DFT results

Q: What does TM give for TaGaSeCl4 (space group C2, #5) (-3% [100] uniaxial strain, lateral dimensions fixed)?
A: The computed minimum direct band gap is 1.831 eV.

Task: estimate the DD-r2SCANH result for LiNbO3-type ZnTiO3 (space group R3c) (+3% biaxial strain in the (0001) plane).
Answer: computed minimum direct band gap 5.069 eV
Experiment gives unstrained ZnTiO3 (R-3) a band gap of 3.06 eV.

Task: estimate the r2SCANh result for SnSiO4 (space group Cmmm, #65) (shear strain of +4.5% between the [001] and [010] directions).
Answer: computed minimum direct band gap 3.914 eV

Q: What does LMBJ give for YSbO3 (space group R3m, #160) (in the unit cell of InSbO3)?
A: The computed minimum direct band gap is 4.692 eV.

Q: What does DSH give for MgZnS2 (space group R3m, #160) (-1.5% (0001) biaxial strain)?
A: The computed minimum direct band gap is 4.448 eV.

Task: estimate the HSE06 result for KLa2NbO6 (space group C2/m, #12) (+3% (010) biaxial strain).
Answer: computed minimum direct band gap 5.215 eV, energy relative to the unstrained structure 15.38 meV/atom and average in-plane stress (tensile positive) 4.750 GPa

Q: What does rev-vdW-DF2 give for Hf3PtS3Se5 (space group P3m1, #156) (+1% (0001) biaxial strain)?
A: The computed minimum direct band gap is 0.953 eV.

Q: What does r²SCAN give for Rb2CaI3Cl (space group Immm, #71)?
A: The computed minimum direct band gap is 4.529 eV.

Q: What does rev-vdW-DF2 give for CaSnC4N4S4 (space group C2, #5) (in the unit cell of CaPbC4N4S4)?
A: The computed minimum direct band gap is 2.863 eV.

Q: What does PBEsol give for TaPtGa (space group F-43m)?
A: The computed minimum direct band gap is 0.998 eV.

Task: estimate the HSE06 result for BaB2ZrS3O3 (space group P1, #1).
Answer: computed minimum direct band gap 3.510 eV, Hill shear modulus 27.63 GPa, aggregate Young's modulus Y (VRH) 70.49 GPa, isotropic Poisson ratio (VRH) 0.276, polycrystalline longitudinal sound velocity 4.940 km/s and S-wave velocity of the polycrystalline material 2.750 km/s

Q: What does HISS give for Pb2SeTe (space group Pmm2) (+0.8% uniaxial strain along [010])?
A: The computed minimum direct band gap is 0.946 eV, the energy relative to the unstrained structure is 0.707 meV/atom and the tension-positive uniaxial stress is 0.866 GPa.
In the lab, unstrained PbSe0.5Te0.5 (alloy, Fm-3m) shows a band gap of 0.3 eV (300 K, optical gap).

Task: estimate the HSE06 result for Y2ScInN4 (space group P4mm, #99) (-2% (001) biaxial strain).
Answer: computed minimum direct band gap 1.433 eV

Q: What does HSE06 give for TiO2 (space group Pna21, #33)?
A: The computed minimum direct band gap is 5.008 eV.
Experimentally, TiO2 (anatase, I41/amd) has a smallest direct gap of 3.5 eV.

Task: estimate the optB88-vdW result for SnAs2Te4 (space group R-3m).
Answer: computed minimum direct band gap 0.292 eV

Task: estimate the HSE06 result for Bi2Sb4O8Se (space group P-1, #2).
Answer: computed minimum direct band gap 2.768 eV